Crystal  Symmetry  System  experimental value  Method  Result
Ba3ZrTi2O9  Pmm2  under 6 GPa  -  r²SCAN  unit-cell edge length a 4.036 angstrom; b-axis lattice constant 11.99 angstrom; cell length c 4.081 angstrom; volumetric mass density 6.246 g/cc; mean NN distance 2.114 angstrom; distance from zirconium to the closest atom in its first coordination shell 2.018 angstrom
V2Ir3Zn  P4/mmm  -  -  r²SCAN  unit-cell edge length a 2.811 angstrom; cell length c 10.44 angstrom; volumetric mass density 14.97 g/cc; mean NN distance 2.605 angstrom
Gd6CoTe2  P-62m  uniaxial strain ε = -1% along [0001]  -  GGA-PBEsol  unit-cell edge length a 8.343 angstrom; cell length c 3.832 angstrom; volumetric mass density 9.040 g/cc; mean NN distance 2.985 angstrom; distance from cobalt to the closest atom in its first coordination shell 2.745 angstrom; longest Co–neighbour distance in the first coordination sphere 2.745 angstrom
CoPtSi2  P21  -  -  r²SCAN  unit-cell edge length a 4.523 angstrom; b-axis lattice constant 4.640 angstrom; cell length c 4.774 angstrom; volumetric mass density 10.29 g/cc; mean NN distance 2.340 angstrom; lattice parameter β (conventional cell) 91.31 deg
zinc aluminum selenide  R-3m  -  ZnAl2Se4 (chalcopyrite type, I-4): density = 4.37 g/cm³  HSE06+D3  unit-cell edge length a 3.841 angstrom; cell length c 38.77 angstrom; volumetric mass density 4.378 g/cc; mean NN distance 2.383 angstrom; distance from aluminum to the closest atom in its first coordination shell 2.291 angstrom; longest Al–neighbour distance in the first coordination sphere 2.459 angstrom
Hf3SSeTe4  P3m1  -1.6% equibiaxial strain in (0001)  -  r²SCAN+D3(BJ)  unit-cell edge length a 3.807 angstrom; cell length c 19.83 angstrom; volumetric mass density 7.719 g/cc; mean NN distance 2.743 angstrom; distance from hafnium to the closest atom in its first coordination shell 2.542 angstrom; longest Hf–neighbour distance in the first coordination sphere 2.870 angstrom
tetragonal strontium hafnium oxide  I4/mcm  -  SrHfO3 (perovskite): density = 7.74 g/cm³ (from unit-cell volume)  HSE  unit-cell edge length a 5.731 angstrom; cell length c 8.254 angstrom; volumetric mass density 7.697 g/cc; mean NN distance 2.176 angstrom; distance from hafnium to the closest atom in its first coordination shell 2.064 angstrom; longest Hf–neighbour distance in the first coordination sphere 2.068 angstrom
BaSrRu2O6  Imm2  uniaxial strain ε = -0.75% along [001]  -  r²SCAN  unit-cell edge length a 5.635 angstrom; b-axis lattice constant 7.948 angstrom; cell length c 5.614 angstrom; volumetric mass density 6.909 g/cc; mean NN distance 2.115 angstrom; distance from strontium to the closest atom in its first coordination shell 2.552 angstrom
HfSi4C4Sn  Cm  -  -  r²SCAN  unit-cell edge length a 10.26 angstrom; b-axis lattice constant 3.158 angstrom; cell length c 8.608 angstrom; volumetric mass density 5.451 g/cc; mean NN distance 1.935 angstrom; lattice parameter β (conventional cell) 90.03 deg
Al3B5N5P3  P3m1  -  -  r²SCAN+D3(BJ)  unit-cell edge length a 2.738 angstrom; cell length c 25.79 angstrom; volumetric mass density 2.955 g/cc; mean NN distance 1.836 angstrom
BaSi7P10  P1  -  a = 6.154, b = 8.042, c = 8.14 Å (single crystal, single-crystal X-ray diffraction, on the paper's own axes)  HSE  unit-cell edge length a 6.194 angstrom; b-axis lattice constant 8.125 angstrom; cell length c 8.178 angstrom; volumetric mass density 2.904 g/cc; mean NN distance 2.291 angstrom; distance from phosphorus to the closest atom in its first coordination shell 2.189 angstrom
Sn2SiGe2  R3m  -1.2% equibiaxial strain in (0001)  -  r²SCAN  unit-cell edge length a 4.179 angstrom; cell length c 52.53 angstrom; volumetric mass density 5.151 g/cc; mean NN distance 2.532 angstrom; distance from silicon to the closest atom in its first coordination shell 2.399 angstrom; longest Si–neighbour distance in the first coordination sphere 2.578 angstrom
Heusler ScCo2Sn  -  -  a = 6.19 Å (298 K)  GGA-PBEsol  unit-cell edge length a 6.119 angstrom; volumetric mass density 8.162 g/cc; mean NN distance 2.650 angstrom
Sc6AsN5  P31m  -  -  HSE  unit-cell edge length a 6.337 angstrom; cell length c 5.441 angstrom; volumetric mass density 3.638 g/cc; mean NN distance 2.128 angstrom; distance from arsenic to the closest atom in its first coordination shell 2.566 angstrom; longest As–neighbour distance in the first coordination sphere 2.765 angstrom
CoCu6Al7  P2/m  -0.75% equibiaxial strain in (001)  -  r²SCAN  unit-cell edge length a 6.516 angstrom; b-axis lattice constant 2.875 angstrom; cell length c 9.518 angstrom; volumetric mass density 5.941 g/cc; mean NN distance 2.508 angstrom; distance from copper to the closest atom in its first coordination shell 2.522 angstrom
Mg2Hg3Zn2Te7  R3m  -0.75% biaxial strain in the (10-10) plane  -  r²SCAN  unit-cell edge length a 4.544 angstrom; cell length c 77.43 angstrom; volumetric mass density 6.068 g/cc; mean NN distance 2.742 angstrom; distance from zinc to the closest atom in its first coordination shell 2.652 angstrom; longest Zn–neighbour distance in the first coordination sphere 2.734 angstrom